compound & space group & system & method & result & experiment \\
\hline
Ge2 La2 N5 V1 & C2 & - & r2SCAN & density ρ 5.50 g/cc; ΔE vs. competing phases 150 meV per atom; cohesive energy per atom 5.36 eV/atom & - \\
Al2 Rh1 Se5 & Pmn2$_{1}$ & - & r2SCAN+rVV10 & total magnetic moment per atom 0.00 μB/atom & - \\
Sn2 V1 W1 & Pmma & - & PET-OMat, harmonic, on a structure that the potential relaxed and DFT didn't & lowest Γ-point optical phonon frequency from a machine-learned potential (negative if imaginary) -11 1/cm; ω$_{max}$(Γ) (MLIP, no LO-TO splitting) 293 1/cm; lowest cell-doubling zone-boundary phonon frequency (MLIP, imaginary modes shown as negative) -11 1/cm; largest imaginary phonon frequency from a machine-learning potential (given as negative, 0 if none) -11 1/cm; maximum phonon frequency (machine-learning potential) 293 1/cm & - \\
Ga2 O7 Si2 & P-31m & spin polarisation off & r2SCAN & ΔE$_{f}$ -2.54 eV/atom & - \\
orthorhombic BiSbSe3 & Pnma & - & r2SCAN+rVV10 & ΔE$_{f}$ -0.36 eV/atom & - \\
B1 In4 & P2/m & - & r2SCAN & density ρ 6.83 g/cc; cohesive energy per atom 3.09 eV/atom; D(E$_{F}$) 0.36 per eV per atom & - \\
P2 S1 Zn4 & P4$_{3}$2$_{1}$2 & - & HSE06 & theoretical smallest direct gap 1.99 eV & - \\
tetragonal BaC2 & I4/mmm & - & r2SCAN+rVV10 & V/N 22.8 Å^3/atom & - \\
rutile RuO$_{2}$ & - & spin polarisation off & r2SCAN & density ρ 7.09 g/cc; cohesive energy per atom 5.18 eV/atom; D(E$_{F}$) 0.486 per eV per atom & RuO2 (P42/mnm): cohesive energy 5.02 eV per atom (heats of formation); RuO2 (tetragonal, P42/mnm): density 7.05 g/cm³ (298 K) \\
Pd3Si2S6 & R-3m & - & rev-vdW-DF2 & V/N 26.9 Å^3/atom & - \\
Co2 Fe3 Si3 & I-42d & - & r2SCAN & shear elastic modulus 115 GPa; Young's modulus E 299 GPa & - \\
Cu8 Ti5 Zn3 & Pm-3m & - & PBEsol & total magnetic moment per atom 0.14 μB/atom & - \\
MnCr2VTe6 & R-3 & - & r2SCAN & total magnetic moment per atom 1.21 μB/atom & - \\
antifluorite Rb$_{2}$Te & - & - & r2SCAN+rVV10 & density ρ 3.26 g/cc; ΔE vs. competing phases 8 meV per atom; cohesive energy per atom 2.58 eV/atom & Rb2Te (phase not stated): density 3.62 g/cm³ (pycnometric) \\
Au1 Ga1 Hf1 O3 & Pbca & - & r2SCAN & V/N 12.7 Å^3/atom & - \\
In1 Mn8 Ti7 & Pm-3m & - & r2SCAN & site magnetic moment (max.) 2.97 μB; μ_0M_s 0.62 T; abs((N_↑ − N_↓)/(N_↑ + N_↓)) at E$_{F}$ 51 % & - \\
K2 Mn1 O4 & Pnma & - & r2SCANh & V/N 16.3 Å^3/atom & volume 16.65 Å³/atom (diffraction) \\
Co4 Cu3 O7 & P3m1 & - & r2SCAN+U & site magnetic moment (max.) 2.31 μB; μ_0M_s 0.00 T; E(lowest non-FM order) − E(FM) -128 meV per magnetic atom & - \\
V4ZnSi3 & I4/mcm & - & r2SCAN & V/N 13.1 Å^3/atom & - \\
Al2 F1 H1 Mg2 Mn1 O19 P4 V3 & Pm & - & r2SCAN+U & density ρ 3.20 g/cc & - \\
Mg1 O6 Ti3 & R-3 & - & r2SCAN+U & site magnetic moment (max.) 0.45 μB; μ_0M_s 0.00 T; E(lowest non-FM order) − E(FM) -23 meV per magnetic atom & - \\
Si1 V1 Zr2 & Pbcm & - & r2SCAN & ΔE$_{f}$ -0.58 eV/atom & - \\
InGa2AlO6 & Pna21 & - & r2SCAN & density ρ 5.80 g/cc; ΔE vs. competing phases 32 meV per atom; cohesive energy per atom 5.17 eV/atom & - \\
B1 S3 Se1 V1 & P-1 & - & r2SCAN+rVV10 & V/N 18.4 Å^3/atom & - \\
Ti3OsIr & C2/m & - & r2SCAN & total magnetic moment per atom 0.00 μB/atom & - \\
AlHf2O3 & P21/c & - & r2SCAN & total magnetic moment per atom 0.00 μB/atom & - \\
O16 Ti3 V10 & Pm-3n & - & r2SCAN+U & shear elastic modulus 91 GPa; Young's modulus E 233 GPa & - \\
Cu1 Ni1 O3 Zn1 & Cm & - & r2SCAN+U & V/N 10.4 Å^3/atom & - \\
Hf1 La1 O5 Sb1 & P2$_{1}$/c & - & r2SCAN+rVV10 & density ρ 7.20 g/cc; ΔE vs. competing phases 32 meV per atom; cohesive energy per atom 6.61 eV/atom & - \\
Gd3RuO6 & Ia-3 & - & r2SCAN & shear elastic modulus 51 GPa; Young's modulus E 138 GPa & - \\
Cs2 O7 Se2 & C2/c & (100) slab & r2SCAN & surface energy σ 0.12 J m⁻² & - \\
Cs4 N1 Na1 Pb1 S3 & P-1 & - & r2SCAN & density ρ 3.96 g/cc; ΔE vs. competing phases 37 meV per atom; cohesive energy per atom 3.03 eV/atom & - \\